Computed values

Within DFT (PBE), AuPt [P-6m2] is found to have a mean atomic volume of 16.7 A^3/atom.
Within PET-OMat-S (machine-learned potential), S6SnSr2V [P-3m1] (pressure: 6 GPa) is found to have a mean atomic volume of 20.8 A^3/atom.
Within DFT (PBEsol), cubic antiperovskite GaNNi3 is found to have a mean atomic volume of 10.4 A^3/atom.
Within PBE+D3, AlInO3 [R3c] (+4.5% equibiaxial strain in (11-20)) is found to have a mean atomic volume of 11.0 A^3/atom.
Within MACE-MPA-0 (machine-learned potential), indium vanadate [I4_1/a] (+0.75% [110] uniaxial strain) is found to have a mean atomic volume of 11.5 A^3/atom. Measurements on unstrained InVO4 (Cmcm) find a volume of 13.53 Å³/atom (diffraction).
zinc germanium nitride [P-6m2] (pressure: 1.5 GPa) was studied in PBE+D3(BJ), where its mean atomic volume equals 12.4 A^3/atom. Experimentally, ZnGeN2 (Pna21) at ambient pressure has a volume of 11.40 Å³/atom (diffraction).
strontium aluminum niobate [P4/mmm] (+1.5% [100] uniaxial strain) was studied in DFT (PBE), where its mean atomic volume equals 12.4 A^3/atom.
GeSiTi2 [Pmmm] (+3% equibiaxial strain in (001)) was studied in PET-MAD-S 1.6 (machine-learned potential), where its mean atomic volume equals 15.5 A^3/atom.
Within PET-OMat-S (machine-learned potential), Cu6FeGeS8 [F-43m] (-0.8% biaxial strain in the (001) plane) is found to have a mean atomic volume of 17.9 A^3/atom.
Within DFT (PBEsol), AsMnRu [P-62m] (pressure: 1.5 GPa) is found to have a mean atomic volume of 14.1 A^3/atom. In experiments on AsMnRu (P-62m) at ambient pressure, the volume is 14.76 Å³/atom (diffraction).
Within DFT (PBE), Si4Ti2VZr [Pmm2] is found to have a mean atomic volume of 15.5 A^3/atom.
Within PET-OMAD-S (machine-learned potential), SbNb2AsO10 [Pm] is found to have a mean atomic volume of 13.2 A^3/atom.
Within DFT (PBEsol), palladium [Fm-3m] is found to have a mean atomic volume of 14.5 A^3/atom. In experiments on it, the volume is 14.71 Å³/atom (diffraction).
Within PET-OMat-S (machine-learned potential), TlNaLi2Cl6 [Pmm2] (at 4.5 GPa) is found to have a mean atomic volume of 20.9 A^3/atom.
C2CrMo [P4/mmm] was studied in revPBE, where its mean atomic volume equals 9.8 A^3/atom.
gray arsenic was studied in DFT (PBE), where its mean atomic volume equals 22.6 A^3/atom. As measured, it has a volume of 21.52 Å³/atom (299 K, diffraction).
Within PET-OMat-S (machine-learned potential), Sb10Te3 [R-3m] (+1.5% equibiaxial strain in (0001)) is found to have a mean atomic volume of 33.3 A^3/atom. In the lab, unstrained Sb10Te3 (R-3m) shows a volume of 30.84 Å³/atom (293 K, diffraction).
Si2TiZr [Pmc2_1] (+1% [001] uniaxial strain) was studied in DFT (PBEsol), where its mean atomic volume equals 16.1 A^3/atom.
Within SCAN, silver [R-3m] is found to have a mean atomic volume of 17.1 A^3/atom. In experiments on Ag (Fm-3m), the volume is 16.87 Å³/atom (diffraction).
Al2GaIn3Sb6 [Cm] (-2.4% [100] uniaxial strain) was studied in SevenNet-l3i5+D3(BJ) (machine-learned potential), where its mean atomic volume equals 31.5 A^3/atom.
Within PET-MAD-S 1.6+D3(BJ) (machine-learned potential), MgCdZn2Se4 [Pm] (+1.6% biaxial strain in the (001) plane) is found to have a mean atomic volume of 25.1 A^3/atom.
Within MACE-MPA-0 (machine-learned potential), BaSrGa4 [Pmmm] is found to have a mean atomic volume of 27.7 A^3/atom.
Be2TaVC2 [P-6m2] (-0.75% biaxial strain in the (10-10) plane) was studied in PET-OMat-S (machine-learned potential), where its mean atomic volume equals 8.6 A^3/atom.
Within r²SCAN+D3(BJ), rutile (titanium dioxide) (-1% equibiaxial strain in (001)) is found to have a mean atomic volume of 10.2 A^3/atom. In experiments on unstrained TiO2 (P42/mnm), the volume is 10.41 Å³/atom (diffraction).
Within MACE-MPA-0 (machine-learned potential), MgZn5S6 [R3] is found to have a mean atomic volume of 20.7 A^3/atom.
GaN4ScY2 [P4mm] was studied in DFT (PBEsol), where its mean atomic volume equals 12.6 A^3/atom.
Within DFT-LDA, Na2S2Zn [Ibam] is found to have a mean atomic volume of 19.7 A^3/atom.
Within DFT (PBE), MoN2Nb [P-3m1] (+3% equibiaxial strain in (11-20)) is found to have a mean atomic volume of 11.0 A^3/atom.
Within CHGNet 0.3.0 (machine-learned potential), hexagonal lithium phosphide (+3% equibiaxial strain in (0001)) is found to have a mean atomic volume of 15.6 A^3/atom. As measured, unstrained Li3P (P63/mmc) has a volume of 14.63 Å³/atom (167 K, diffraction).
Fe3NV [P4/mmm] was studied in MACE-MPA-0 (machine-learned potential), where its mean atomic volume equals 10.9 A^3/atom.
Cl6K5Rb [C2/m] was studied in PBE+D3(BJ), where its mean atomic volume equals 31.6 A^3/atom.
K3NaS2O8 [P-3m1] was studied in DFT (PBE), where its mean atomic volume equals 15.1 A^3/atom. When K3NaS2O8 (P-3m1) is measured, the volume is 14.59 Å³/atom (diffraction).